Relaxed structures from a DFT study of Se on O's site in Ga2O3 (C2/m)

They can include metastable forms and reference structures, such as a clean host or a free molecule. Learned potentials proposed many of the starting structures, and made any amorphous part.

A periodic cell (Ga32O47Se, charge +2), relaxed in r2SCAN with forces of up to 0.30 eV/Å left:
80
Lattice="7.5168 1.5199 -5.6385 -6.1282 7.5993 -0.0024 4.7396 7.5993 5.6432" pbc="T T T"
O 3.428 6.041 -5.313
Ga 5.39 3.055 -4.561
Ga 5.32 6.039 -4.633
O 7.277 3.045 -4.253
O 1.138 7.588 -4.192
Ga 8.257 4.57 -3.954
Ga 2.146 6.076 -3.957
Ga 2.131 9.12 -3.932
O 4.979 1.503 -3.453
O 4.829 7.553 -3.493
O 4.928 4.548 -3.431
O 2.609 3.028 -2.223
O 2.661 6.107 -2.174
O 8.776 7.566 -2.192
O 2.64 12.14 -2.177
O 2.565 9.117 -2.141
Ga 5.403 4.475 -1.663
Ga 5.048 7.256 -1.737
Ga -0.742 9.076 -1.678
Ga 5.054 10.956 -1.738
Ga -0.711 6.055 -1.648
O 0.327 4.572 -1.385
O 6.379 6.01 -1.407
O 0.265 10.583 -1.379
O 6.375 12.2 -1.415
O 0.241 7.578 -1.279
Ga 8.704 9.118 -1.088
Ga 2.235 1.532 -1.027
Ga 2.208 4.568 -1.034
Ga 8.325 6.067 -1.017
Ga 2.111 7.597 -1
Se 6.316 9.111 -0.989
Ga 2.112 10.645 -0.998
O 4.079 4.57 -0.344
O -2.034 6.079 -0.34
O 3.964 7.57 -0.276
O -2.034 9.106 -0.338
O 10.398 9.12 -0.317
O 3.963 10.673 -0.281
O 4.124 13.666 -0.32
O 2.03 3.066 0.329
O -4.108 7.595 0.331
O 1.979 6.086 0.387
O 8.268 7.563 0.363
O 1.932 9.11 0.397
O 8.272 10.661 0.354
O 1.987 12.183 0.369
O 5.982 9.124 0.896
Ga -2.254 7.59 1.038
Ga -2.225 10.676 1.015
Ga 3.884 6.09 1.088
Ga 3.759 9.126 1.07
Ga 3.922 12.171 1.081
Ga 4.002 15.161 1.082
O -0.309 4.546 1.416
O 5.821 6.111 1.375
O -0.344 10.646 1.389
O 5.868 12.155 1.39
Ga 6.951 7.526 1.649
Ga 0.669 6.064 1.696
O -0.412 7.584 1.67
Ga 0.615 9.126 1.709
Ga 6.964 10.716 1.656
Ga 0.658 12.164 1.677
O -2.695 9.152 2.145
O 3.543 4.581 2.218
O 3.615 7.638 2.241
O 3.628 10.627 2.215
O 3.561 13.666 2.232
O 1.251 9.146 3.435
O 1.194 12.147 3.431
O 1.183 15.225 3.414
Ga 4.187 7.633 3.985
Ga 4.064 10.658 3.997
Ga -2.089 12.236 3.988
O 5.123 9.171 4.171
O -1.035 13.691 4.275
Ga 0.803 10.641 4.6
Ga 0.847 13.666 4.592
O 2.748 10.639 5.295

A periodic cell (Ga32O47Se, charge +1, atomic moments summing to 0.8 μB), relaxed in r2SCAN with forces of up to 0.20 eV/Å left:
80
Lattice="7.5168 1.5199 -5.6385 -6.1282 7.5993 -0.0024 4.7396 7.5993 5.6432" pbc="T T T"
O 3.419 6.039 -5.319
Ga 5.37 3.053 -4.561
Ga 5.32 6.037 -4.643
O 7.267 3.046 -4.229
O 1.133 7.589 -4.194
Ga 8.264 4.567 -3.953
Ga 2.146 6.073 -3.958
Ga 2.133 9.118 -3.939
O 4.807 7.534 -3.527
O 4.975 1.509 -3.442
O 4.939 4.551 -3.428
O 2.616 3.049 -2.215
O 2.666 6.111 -2.174
O 8.803 7.555 -2.196
O 2.634 12.139 -2.171
O 2.579 9.116 -2.148
Ga 5.06 7.255 -1.756
Ga 5.069 10.945 -1.755
Ga 5.413 4.463 -1.66
Ga -0.7 6.06 -1.65
Ga -0.728 9.073 -1.674
O 0.322 4.57 -1.379
O 6.383 5.996 -1.405
O 0.281 10.576 -1.365
O 6.37 12.213 -1.411
O 0.269 7.579 -1.303
Se 6.359 9.101 -1.308
Ga 2.233 1.535 -1.049
Ga 2.214 4.566 -1.042
Ga 8.316 6.078 -1.012
Ga 2.142 7.605 -0.985
Ga 8.66 9.114 -1.049
Ga 2.14 10.635 -0.986
O 4.091 4.565 -0.343
O -2.028 6.076 -0.35
O 3.994 7.556 -0.277
O -2.031 9.107 -0.348
O 10.382 9.12 -0.309
O 3.99 10.69 -0.282
O 4.112 13.68 -0.318
O 2.031 3.071 0.327
O -4.108 7.596 0.326
O 1.993 6.073 0.379
O 8.239 7.583 0.371
O 1.99 9.113 0.397
O 8.241 10.646 0.364
O 1.99 12.186 0.369
Ga -2.25 7.591 1.037
Ga -2.214 10.671 1.008
Ga 3.891 6.086 1.091
Ga 3.885 9.13 1.082
Ga 3.919 12.175 1.084
Ga 3.982 15.171 1.087
O 5.865 9.128 1.27
O -0.304 4.546 1.418
O 5.817 6.105 1.387
O -0.326 10.638 1.392
O 5.857 12.165 1.403
O -0.366 7.591 1.536
Ga 6.877 7.591 1.649
Ga 0.686 6.063 1.698
Ga 0.668 9.127 1.703
Ga 6.884 10.659 1.656
Ga 0.665 12.171 1.683
O -2.722 9.165 2.114
O 3.55 4.569 2.217
O 3.572 7.621 2.247
O 3.581 10.648 2.222
O 3.561 13.676 2.234
O 1.272 9.148 3.438
O 1.186 12.143 3.439
O 1.19 15.21 3.424
Ga 4.164 7.636 3.979
Ga 4.049 10.658 3.99
Ga -2.1 12.243 3.991
O 5.098 9.17 4.222
O -1.046 13.697 4.278
Ga 0.789 10.628 4.603
Ga 0.845 13.669 4.584
O 2.738 10.633 5.299

A periodic cell (Ga32O47Se, charge +2), relaxed in r2SCAN with forces of up to 0.28 eV/Å left:
80
Lattice="7.5168 1.5199 -5.6385 -6.1282 7.5993 -0.0024 4.7396 7.5993 5.6432" pbc="T T T"
O 3.427 6.102 -5.34
Ga 1.813 9.179 -4.755
Ga 5.333 6.026 -4.656
Ga 5.22 3.055 -4.587
O 7.107 3.137 -4.338
O 1.05 7.599 -4.286
Ga 8.245 4.546 -3.961
Ga 2.136 6.124 -3.994
O 4.873 4.569 -3.452
O 5.046 7.524 -3.496
O 4.929 1.518 -3.426
O 4.601 10.191 -3.154
Se 3.012 9.304 -2.658
O 2.591 3.006 -2.218
O 2.553 6.068 -2.198
O 8.752 7.626 -2.215
O 2.586 12.242 -2.192
Ga 5.447 4.574 -1.723
Ga -0.614 6.058 -1.686
Ga 5.435 7.559 -1.696
Ga -0.669 9.115 -1.674
Ga 5.495 10.6 -1.489
O 6.426 12.141 -1.451
O 0.32 4.503 -1.378
O 6.447 6.069 -1.372
O 0.378 7.616 -1.414
O 6.451 9.065 -1.361
O 0.303 10.65 -1.386
Ga 2.266 1.469 -1.151
Ga 2.201 4.516 -1.085
Ga 8.358 6.132 -1.051
Ga 8.358 9.122 -1.056
Ga 2.212 7.447 -0.893
Ga 2.173 10.796 -0.949
O 4.099 4.573 -0.412
O -1.979 6.047 -0.422
O 4.109 7.565 -0.354
O -1.985 9.097 -0.291
O 10.257 9.118 -0.34
O 4.114 10.666 -0.27
O 4.097 13.663 -0.344
O -4.025 7.558 0.138
O 8.177 7.602 0.324
O 2.037 9.11 0.281
O 8.132 10.625 0.324
O 2.081 2.957 0.372
O 2.029 6.006 0.379
O 2.031 12.174 0.395
Ga -2.149 7.476 0.938
Ga -2.168 10.731 0.876
Ga 3.939 6.062 1.041
Ga 3.932 9.136 1.044
Ga 3.954 12.166 1.101
Ga 3.886 15.179 1.062
O -0.281 4.525 1.354
O 5.819 6.07 1.371
O -0.291 7.592 1.373
O 5.824 9.119 1.384
O -0.337 10.581 1.381
O 5.87 12.19 1.377
Ga 6.827 7.594 1.598
Ga 0.733 9.095 1.647
Ga 0.654 12.134 1.644
Ga 0.677 6.045 1.687
Ga 6.818 10.647 1.657
O 3.494 7.597 2.135
O 3.593 4.514 2.176
O 3.578 10.618 2.237
O 3.576 13.672 2.219
O 1.256 15.175 3.33
O 1.198 9.108 3.417
O 1.169 12.122 3.388
Ga 3.956 7.565 3.874
Ga 4.049 10.577 4.01
Ga -2.108 12.15 3.973
O 5.037 9.02 4.325
O -1.11 13.693 4.257
Ga 0.867 13.649 4.47
Ga 0.818 10.636 4.566
O 2.674 10.636 5.261

A periodic cell (Ga32O47Se, charge +1, atomic moments summing to 0.8 μB), relaxed in r2SCAN with forces of up to 0.27 eV/Å left:
80
Lattice="7.5168 1.5199 -5.6385 -6.1282 7.5993 -0.0024 4.7396 7.5993 5.6432" pbc="T T T"
O 3.429 6.122 -5.279
Ga 5.239 3.07 -4.575
Ga 5.319 6.078 -4.605
Ga 1.87 9.131 -4.573
O 7.139 3.109 -4.341
O 1.03 7.546 -4.324
Ga 8.229 4.551 -3.951
Ga 2.123 6.095 -3.944
O 4.965 1.527 -3.428
O 4.905 4.586 -3.422
O 5.03 7.616 -3.437
Se 2.928 9.133 -2.477
O 2.59 3.019 -2.213
O 2.564 6.017 -2.162
O 8.708 7.628 -2.187
O 2.563 12.226 -2.18
Ga 5.405 4.568 -1.66
Ga -0.663 6.062 -1.656
Ga -0.671 9.12 -1.663
Ga 5.443 7.591 -1.633
Ga 5.463 10.663 -1.61
Ga 5.418 13.7 -1.624
O 0.305 4.525 -1.356
O 0.343 7.598 -1.39
O 0.314 10.655 -1.389
O 6.435 12.188 -1.356
O 6.424 6.071 -1.347
O 6.424 9.121 -1.344
Ga 2.252 1.497 -1.118
Ga 2.206 4.495 -1.025
Ga 8.334 6.124 -1.033
Ga 8.333 9.137 -1.034
Ga 2.196 7.442 -0.893
Ga 2.176 10.801 -0.91
O -1.999 6.076 -0.36
O -2 9.116 -0.355
O 4.093 4.53 -0.332
O 4.123 7.553 -0.296
O 10.231 9.13 -0.338
O 4.126 10.689 -0.29
O 4.074 13.684 -0.334
O -4.042 7.596 0.188
O 8.152 7.617 0.35
O 2.039 9.123 0.338
O 2.044 2.987 0.369
O 2.03 6.004 0.404
O 8.14 10.644 0.358
O 2.03 12.208 0.411
Ga -2.157 7.592 0.992
Ga -2.203 10.628 1.048
Ga 3.93 6.043 1.076
Ga 3.926 9.132 1.054
Ga 3.944 12.177 1.095
Ga 3.866 15.184 1.068
O -0.259 7.597 1.345
O -0.299 4.542 1.391
O 5.817 6.074 1.41
O 5.816 9.125 1.397
O -0.292 10.621 1.369
O 5.846 12.183 1.409
Ga 6.809 7.6 1.636
Ga 0.679 6.059 1.701
Ga 0.721 9.115 1.68
Ga 6.81 10.648 1.669
Ga 0.673 12.153 1.688
O 3.58 4.537 2.233
O 3.499 7.597 2.176
O -2.525 9.08 2.227
O 3.557 10.634 2.231
O 3.551 13.676 2.237
O 1.181 12.151 3.44
O 1.238 15.191 3.367
O 1.177 9.128 3.452
Ga 3.979 7.599 3.919
Ga 4.03 10.613 4.007
O 5.037 9.079 4.278
O -1.096 13.718 4.276
Ga 0.861 13.681 4.529
Ga 0.814 10.655 4.607
O 2.677 10.654 5.294

A periodic cell (Ga32O47Se, charge +5, atomic moments summing to 0.8 μB), relaxed in r2SCAN with forces of up to 0.30 eV/Å left:
80
Lattice="7.5168 1.5199 -5.6385 -6.1282 7.5993 -0.0024 4.7396 7.5993 5.6432" pbc="T T T"
O 3.449 6.14 -5.273
Ga 1.51 9.144 -5.241
Ga 5.348 5.959 -4.726
Ga 5.252 3.069 -4.501
O 7.186 3.011 -4.189
O 1.084 7.683 -4.173
Ga 2.078 6.137 -3.976
Ga 8.199 4.525 -3.941
O 4.868 1.53 -3.41
O 4.883 4.625 -3.428
O 4.708 7.877 -3.284
O 4.725 10.389 -3.281
Se 3.48 9.14 -3.073
O 2.557 3.025 -2.201
O 2.497 6.129 -2.171
O 2.583 12.135 -2.158
O 8.844 7.635 -2.128
Ga 5.447 4.599 -1.694
Ga -0.633 6.013 -1.654
Ga -0.643 9.145 -1.708
Ga 5.412 13.714 -1.611
Ga 5.513 7.599 -1.49
Ga 5.504 10.687 -1.478
O 6.481 6.094 -1.383
O 6.463 9.142 -1.372
O 0.316 10.671 -1.398
O 6.456 12.199 -1.41
O 0.289 4.471 -1.323
O 0.268 7.597 -1.31
Ga 2.246 1.528 -1.097
Ga 2.185 4.529 -1.071
Ga 8.399 6.116 -0.996
Ga 8.346 9.129 -0.964
Ga 2.087 7.427 -0.816
Ga 2.104 10.838 -0.822
O 4.104 4.596 -0.387
O 4.032 7.628 -0.405
O 4.047 10.631 -0.355
O -1.976 6.037 -0.303
O 10.354 9.122 -0.27
O -1.974 9.163 -0.323
O 4.109 13.657 -0.282
O 1.992 9.141 0.216
O -4.075 7.604 0.289
O 2.061 2.986 0.392
O 2.009 5.969 0.406
O 8.18 7.622 0.376
O 8.163 10.639 0.354
O 2.013 12.22 0.462
Ga -1.91 7.605 0.742
Ga -2.18 10.764 0.936
Ga 3.939 6.046 1.021
Ga 3.95 9.151 0.981
Ga 3.941 12.18 1.146
Ga 3.891 15.168 1.148
O 5.805 6.112 1.41
O 5.828 9.112 1.386
O -0.327 10.586 1.417
O 5.85 12.184 1.381
O -0.342 4.566 1.489
O -0.227 7.579 1.479
Ga 6.851 7.609 1.693
Ga 0.781 9.124 1.701
Ga 6.818 10.649 1.665
Ga 0.622 12.164 1.716
Ga 0.747 6.022 1.782
O 3.398 7.613 2.013
O 3.601 4.552 2.228
O 3.571 10.596 2.211
O 3.545 13.669 2.273
O 1.285 9.086 3.462
O 1.169 12.148 3.457
O 1.235 15.182 3.46
Ga 3.761 7.572 3.733
Ga 4.049 10.545 3.985
O 4.97 8.939 4.36
O -1.178 13.81 4.356
Ga 0.838 10.617 4.593
Ga 0.832 13.647 4.551
O 2.71 10.598 5.287

A periodic cell (Ga64O95Se), relaxed in r2SCAN:
160
Lattice="0 -12.1589 0 10.8679 0 5.6456 -2.7772 -6.0795 11.2817" pbc="T T T"
Ga 0.566 -12.156 1.286
O -0.288 -7.604 1.377
O -0.288 -4.55 1.377
Ga 0.724 -9.117 1.683
Ga 0.696 -6.076 1.663
Ga 0.724 -3.035 1.682
O 3.724 -10.611 2.165
O 3.579 -7.603 2.212
O 3.58 -4.561 2.212
O 3.723 -1.552 2.165
Se 1.648 -12.158 3.288
O 1.195 -6.079 3.425
O 1.174 -9.064 3.461
O 1.175 -3.095 3.46
Ga 4.028 -10.642 3.991
Ga 4.047 -7.602 3.987
Ga 4.047 -4.564 3.987
Ga 4.028 -1.524 3.99
O 5.03 -12.162 4.291
O 5.04 -9.121 4.278
O 5.047 -6.083 4.269
O 5.04 -3.044 4.277
Ga 6.936 -12.159 4.587
Ga 6.942 -9.113 4.587
Ga 0.827 -7.564 4.598
Ga 6.954 -6.081 4.597
Ga 0.827 -4.595 4.599
Ga 6.944 -3.047 4.586
Ga 0.778 -13.8 4.726
Ga 0.778 -10.519 4.727
O 8.834 -12.16 5.277
O 8.82 -9.112 5.277
O 2.717 -7.587 5.3
O 8.848 -6.081 5.291
O 2.717 -4.572 5.3
O 8.821 -3.05 5.276
O 2.757 -13.749 5.387
O 2.758 -10.569 5.389
O 6.77 -10.643 5.995
O 0.644 -9.082 6.038
O 6.789 -7.594 5.991
O 0.658 -6.08 5.981
O 6.79 -4.566 5.99
O 0.644 -3.078 6.038
O 6.77 -1.517 5.994
O 0.656 -12.16 6.059
Ga 2.544 -12.159 6.736
Ga 8.623 -10.624 6.681
Ga 2.578 -9.108 6.726
Ga 8.676 -7.599 6.679
Ga 2.566 -6.08 6.685
Ga 8.676 -4.562 6.679
Ga 2.577 -3.05 6.726
Ga 8.624 -1.537 6.679
O 10.524 -10.58 6.933
O 10.525 -1.574 6.932
O -1.675 -13.677 7.023
O -1.674 -10.646 7.023
O -1.692 -7.601 7.014
O 4.473 -6.077 7.03
O -1.693 -4.563 7.014
O 4.45 -12.157 7.055
O 4.479 -9.1 7.057
O 4.479 -3.054 7.056
Ga -0.708 -15.206 7.328
Ga 5.449 -13.678 7.316
Ga 5.448 -10.634 7.317
Ga -0.708 -9.118 7.328
Ga 5.483 -7.587 7.32
Ga -0.691 -6.082 7.266
Ga 5.483 -4.566 7.318
Ga -0.682 -12.162 7.353
O 8.33 -12.161 7.843
O 8.29 -9.109 7.846
O 2.194 -7.591 7.848
O 8.309 -6.081 7.839
O 2.194 -4.569 7.848
O 8.29 -3.052 7.845
O 2.174 -13.687 7.885
O 2.174 -10.631 7.885
O -0.167 -6.084 9.011
O -0.204 -15.191 9.085
O 5.948 -13.678 9.083
O -0.214 -12.164 9.119
O 5.948 -10.642 9.083
O -0.204 -9.136 9.085
O 5.958 -7.598 9.09
O 5.958 -4.563 9.089
Ga 2.669 -13.681 9.645
Ga 8.798 -12.162 9.62
Ga 2.669 -10.645 9.645
Ga 8.771 -9.108 9.616
Ga 2.688 -7.602 9.613
Ga 8.774 -6.083 9.613
Ga 2.688 -4.566 9.613
Ga 8.771 -3.057 9.614
O 3.674 -15.2 9.903
O 9.774 -13.698 9.914
O 3.67 -12.163 9.925
O 9.773 -10.626 9.914
O 3.674 -9.126 9.903
O 9.777 -7.595 9.915
O 3.685 -6.083 9.892
O 9.777 -4.57 9.914
Ga -0.531 -16.731 10.184
Ga 5.576 -15.198 10.237
Ga 5.583 -12.16 10.238
Ga 5.576 -9.123 10.238
Ga -0.532 -7.597 10.184
Ga 5.58 -6.081 10.244
Ga -0.571 -13.687 10.268
Ga -0.571 -10.641 10.268
O 1.345 -16.718 10.899
O 7.457 -15.199 10.937
O 1.326 -13.679 10.942
O 7.471 -12.162 10.934
O 1.326 -10.645 10.942
O 7.457 -9.124 10.938
O 1.345 -7.606 10.899
O 7.457 -6.082 10.935
O -0.701 -6.083 11.498
O -0.724 -15.219 11.648
O 5.414 -13.672 11.636
O 5.414 -10.651 11.636
O -0.724 -9.105 11.647
O 5.402 -7.61 11.632
O 5.401 -4.553 11.632
O -0.733 -12.162 11.655
Ga 1.19 -15.182 12.312
Ga 7.287 -13.681 12.332
Ga 7.288 -10.645 12.333
Ga 1.19 -9.14 12.312
Ga 7.273 -7.609 12.324
Ga 1.208 -6.082 12.296
Ga 7.272 -4.556 12.323
Ga 1.159 -12.162 12.352
O 3.101 -15.177 12.63
O 3.102 -9.142 12.631
O 3.109 -6.08 12.62
O 3.072 -12.16 12.659
Ga 4.067 -16.708 12.943
Ga 4.087 -13.667 12.947
Ga 4.086 -10.653 12.946
Ga 4.068 -7.61 12.942
O 6.927 -15.201 13.495
O 6.929 -12.163 13.494
O 6.926 -9.124 13.494
O 6.89 -6.083 13.466
O 4.529 -16.718 14.719
O 4.543 -13.673 14.72
O 4.543 -10.647 14.72
O 4.53 -7.601 14.719
Ga 7.368 -6.085 15.223
Ga 7.397 -15.214 15.273
Ga 7.403 -12.166 15.266
Ga 7.397 -9.117 15.272
O 8.4 -16.742 15.53
O 8.399 -7.588 15.529
O 8.393 -13.691 15.559
O 8.393 -10.639 15.559

A periodic cell (Ga64O95Se, charge +2), relaxed in r2SCAN with forces of up to 0.12 eV/Å left:
160
Lattice="0 -12.1589 0 10.8679 0 5.6456 -2.7772 -6.0795 11.2817" pbc="T T T"
Ga 0.44 -12.096 1.004
O -0.306 -7.572 1.366
O -0.293 -4.516 1.386
Ga 0.685 -6.049 1.65
Ga 0.688 -9.084 1.681
Ga 0.72 -2.999 1.677
O 3.549 -7.638 2.172
O 3.539 -4.581 2.218
O 3.641 -1.596 2.182
O 3.192 -11.078 2.52
Se 1.643 -11.974 3.052
O 1.202 -6.049 3.412
O 1.161 -9.024 3.456
O 1.172 -3.021 3.467
Ga 4.003 -7.621 3.959
Ga 4.039 -4.593 3.989
Ga 4.049 -1.58 3.984
O -1.021 -13.621 4.205
Ga 4.099 -10.685 4.186
O 5.026 -9.142 4.196
O 5.024 -6.118 4.247
O 5.052 -12.221 4.303
O 5.045 -3.082 4.277
Ga 6.96 -12.182 4.594
Ga 6.945 -9.111 4.575
Ga 0.811 -7.527 4.592
Ga 6.938 -6.091 4.588
Ga 0.828 -4.577 4.585
Ga 6.952 -3.066 4.584
Ga 0.743 -10.462 4.717
Ga 0.8 -13.822 4.795
O 2.716 -13.713 5.323
O 8.848 -12.161 5.286
O 8.8 -9.104 5.269
O 2.702 -7.596 5.295
O 8.83 -6.081 5.284
O 2.706 -4.555 5.305
O 8.821 -3.046 5.285
O 2.7 -10.605 5.385
O 0.638 -12.163 5.949
O 6.735 -10.641 5.981
O 0.63 -9.067 6.04
O 6.761 -7.597 5.973
O 0.658 -6.068 5.976
O 6.778 -4.563 5.987
O 6.765 -1.521 5.994
O 0.644 -3.093 6.061
Ga 2.528 -12.148 6.728
Ga 8.566 -10.59 6.69
Ga 2.543 -9.095 6.74
Ga 8.653 -7.574 6.672
Ga 2.554 -6.073 6.693
Ga 8.665 -4.546 6.68
Ga 2.574 -3.067 6.73
Ga 8.603 -1.532 6.696
O 10.46 -10.524 6.929
O -1.673 -13.692 6.984
O 4.433 -12.147 7.029
O -1.686 -10.647 6.976
O 4.454 -9.112 7.008
O -1.714 -7.591 7.02
O 4.453 -6.069 7.028
O -1.705 -4.572 7.034
O 4.46 -3.038 7.045
O 10.512 -1.525 6.986
Ga -0.722 -15.218 7.337
Ga 5.44 -13.665 7.309
Ga -0.702 -12.164 7.293
Ga 5.436 -10.632 7.337
Ga -0.739 -9.115 7.311
Ga 5.453 -7.59 7.302
Ga -0.692 -6.085 7.255
Ga 5.468 -4.557 7.31
O 2.15 -13.681 7.841
O 8.284 -12.14 7.837
O 8.245 -9.073 7.844
O 8.294 -6.056 7.836
O 2.136 -10.634 7.872
O 2.181 -7.581 7.853
O 2.182 -4.567 7.881
O 8.286 -3.033 7.862
O -0.147 -6.085 9
O -0.207 -15.205 9.097
O 5.911 -13.671 9.082
O -0.23 -12.16 9.062
O 5.942 -10.642 9.091
O -0.219 -9.146 9.062
O 5.908 -7.599 9.08
O 5.913 -4.554 9.087
Ga 2.674 -13.664 9.592
Ga 8.761 -12.127 9.608
Ga 2.642 -10.642 9.633
Ga 8.747 -9.072 9.605
Ga 2.689 -7.606 9.608
Ga 8.765 -6.042 9.607
Ga 2.669 -4.564 9.649
Ga 8.803 -3.003 9.619
O 3.632 -15.189 9.941
O 3.655 -12.151 9.902
O 9.765 -10.601 9.872
O 3.658 -9.135 9.891
O 9.763 -7.564 9.911
O 9.782 -4.533 9.924
O 3.647 -6.08 9.951
Ga -0.543 -7.618 10.145
Ga -0.542 -16.748 10.163
Ga 5.563 -15.193 10.23
Ga -0.604 -13.662 10.218
Ga 5.562 -12.161 10.246
Ga -0.593 -10.648 10.238
Ga 5.556 -9.123 10.239
Ga 5.563 -6.08 10.23
O 7.462 -15.179 10.924
O 1.306 -13.653 10.876
O 7.452 -12.172 10.93
O 1.298 -10.652 10.93
O 7.437 -9.115 10.932
O 1.334 -7.63 10.891
O 7.437 -6.069 10.918
O 1.334 -16.727 11.022
O -0.701 -6.104 11.456
O 5.376 -13.699 11.643
O -0.751 -12.172 11.625
O 5.391 -10.656 11.637
O -0.745 -9.103 11.628
O 5.367 -7.604 11.629
O 5.377 -4.541 11.628
O -0.726 -15.252 11.67
Ga 1.168 -15.086 12.163
Ga 7.265 -13.688 12.338
Ga 1.128 -12.148 12.337
Ga 7.263 -10.646 12.336
Ga 1.152 -9.177 12.31
Ga 7.251 -7.61 12.305
Ga 1.184 -6.198 12.253
Ga 7.268 -4.552 12.297
O 3.035 -12.186 12.638
O 3.061 -9.153 12.637
O 2.991 -15.246 12.701
O 3.03 -6.082 12.708
Ga 4.07 -16.736 12.947
Ga 4.028 -13.709 12.937
Ga 4.051 -10.674 12.938
Ga 4.041 -7.626 12.946
O 6.851 -6.08 13.431
O 6.934 -15.218 13.493
O 6.926 -12.172 13.485
O 6.925 -9.121 13.491
O 4.527 -16.734 14.723
O 4.518 -13.689 14.699
O 4.527 -10.664 14.708
O 4.534 -7.618 14.714
Ga 7.322 -6.102 15.17
Ga 7.381 -15.237 15.276
Ga 7.381 -12.177 15.26
Ga 7.386 -9.124 15.27
O 8.378 -13.709 15.546
O 8.378 -10.65 15.546
O 8.378 -16.782 15.579
O 8.377 -7.578 15.553

A periodic cell (Ga64O95Se, charge +4), relaxed in r2SCAN:
160
Lattice="0 -12.1589 0 10.8679 0 5.6456 -2.7772 -6.0795 11.2817" pbc="T T T"
Ga 0.202 -12.022 0.315
O -0.346 -10.645 1.408
O -0.287 -7.64 1.394
O -0.249 -4.522 1.369
Ga 0.686 -6.107 1.65
Ga 0.729 -9.169 1.687
Ga 0.875 -3.13 1.738
O 0.33 -1.248 1.71
O 3.57 -10.591 2.168
O 3.544 -7.589 2.223
O 3.538 -4.507 2.161
O 3.057 -1.118 2.459
Se 1.462 -12.474 2.77
O 1.206 -6.098 3.411
O 1.158 -9.162 3.481
O 1.218 -3.123 3.519
Ga 4.011 -10.569 3.95
Ga 4.062 -7.569 3.991
Ga 4.006 -4.539 3.951
Ga 4.007 -1.503 4.136
O 4.968 -12.126 4.228
O 5.043 -6.035 4.243
O 5.018 -2.995 4.166
O 5.056 -9.106 4.27
Ga 6.811 -12.129 4.594
Ga 6.969 -9.094 4.578
Ga 0.838 -7.579 4.574
Ga 6.958 -6.061 4.583
Ga 0.824 -4.637 4.62
Ga 6.942 -3.035 4.571
Ga 0.745 -13.835 4.776
Ga 0.713 -10.469 4.836
O 2.625 -10.722 5.199
O 8.825 -9.138 5.304
O 2.716 -7.622 5.3
O 8.847 -6.055 5.291
O 2.714 -4.568 5.302
O 8.846 -2.967 5.331
O 2.651 -13.7 5.364
O 9.053 -12.236 5.432
O 0.599 -12.149 5.939
O 6.788 -10.696 5.991
O 6.792 -7.591 5.976
O 0.667 -6.099 5.977
O 6.795 -4.506 5.978
O 6.671 -1.481 5.965
O 0.638 -9.046 6.082
O 0.616 -3.103 6.061
Ga 2.507 -12.164 6.699
Ga 2.561 -9.067 6.734
Ga 8.676 -7.585 6.68
Ga 2.564 -6.084 6.698
Ga 8.699 -4.548 6.669
Ga 2.521 -3.075 6.749
Ga 8.418 -1.522 6.711
Ga 8.609 -10.585 6.766
O -1.702 -13.676 6.976
O 4.41 -12.148 6.978
O -1.681 -10.624 6.985
O 4.456 -9.131 6.997
O 4.466 -6.089 7.013
O 4.433 -3.053 6.978
O -1.735 -7.577 7.064
Ga -0.689 -6.081 7.244
Ga -0.772 -15.212 7.31
Ga 5.351 -13.677 7.342
Ga -0.726 -12.16 7.308
Ga 5.434 -10.653 7.306
Ga -0.745 -9.091 7.344
Ga 5.469 -7.608 7.292
Ga 5.456 -4.563 7.282
O 2.155 -10.625 7.802
O 8.334 -6.057 7.824
O 8.395 -3.012 7.843
O 2.135 -13.675 7.857
O 8.305 -12.179 7.86
O 8.254 -9.086 7.873
O 2.194 -7.582 7.886
O 2.178 -4.584 7.864
O -0.138 -6.09 8.988
O -0.254 -15.188 9.061
O 5.949 -13.67 9.064
O -0.238 -12.172 9.068
O 5.913 -10.652 9.073
O -0.237 -9.104 9.101
O 5.912 -7.615 9.068
O 5.925 -4.542 9.055
Ga 2.623 -13.671 9.627
Ga 8.757 -12.184 9.644
Ga 2.678 -10.664 9.561
Ga 8.786 -9.123 9.625
Ga 2.693 -7.591 9.647
Ga 8.793 -6.094 9.595
Ga 2.733 -4.549 9.604
Ga 8.791 -3.063 9.637
O 3.664 -15.162 9.88
O 9.794 -13.69 9.881
O 3.657 -12.173 9.88
O 9.807 -10.671 9.856
O 3.627 -9.14 9.931
O 9.787 -7.612 9.936
O 9.785 -4.578 9.924
O 3.667 -6.079 9.958
Ga -0.453 -16.714 10.124
Ga 5.557 -15.186 10.222
Ga 5.559 -12.162 10.246
Ga -0.598 -10.666 10.217
Ga 5.548 -9.132 10.221
Ga -0.5 -7.567 10.175
Ga 5.577 -6.076 10.196
Ga -0.605 -13.684 10.254
O 1.376 -16.683 10.891
O 7.445 -15.19 10.92
O 1.293 -13.679 10.934
O 7.44 -12.152 10.942
O 1.322 -10.681 10.857
O 7.451 -9.143 10.926
O 7.442 -6.086 10.88
O 1.357 -7.585 11.029
O -0.7 -6.02 11.437
O -0.751 -15.231 11.616
O 5.388 -13.672 11.634
O -0.751 -12.15 11.626
O 5.379 -10.624 11.645
O -0.684 -9.088 11.633
O 5.368 -7.634 11.605
O 5.365 -4.542 11.601
Ga 1.229 -9.251 12.131
Ga 7.265 -7.632 12.229
Ga 1.198 -5.954 12.234
Ga 7.254 -4.538 12.244
Ga 1.152 -15.151 12.316
Ga 7.248 -13.676 12.349
Ga 1.128 -12.178 12.337
Ga 7.256 -10.635 12.351
O 3.035 -12.134 12.65
O 3.062 -15.192 12.675
O 3.021 -9.067 12.723
O 3.034 -6.08 12.744
O 9.132 -4.588 12.685
Ga 4.045 -13.655 12.936
Ga 4.04 -10.619 12.942
Ga 4.076 -16.704 12.95
Ga 4.099 -7.574 12.958
O 6.758 -6.095 13.308
O 6.934 -15.231 13.497
O 6.919 -12.152 13.496
O 6.944 -9.079 13.514
O 4.59 -16.751 14.74
O 4.542 -13.66 14.707
O 4.546 -10.605 14.709
O 4.594 -7.536 14.753
Ga 7.109 -6.139 15.015
Ga 7.382 -15.238 15.278
Ga 7.393 -12.166 15.261
Ga 7.395 -9.092 15.291
O 8.289 -16.885 15.592
O 8.368 -13.707 15.551
O 8.377 -10.62 15.553
O 8.322 -7.475 15.708
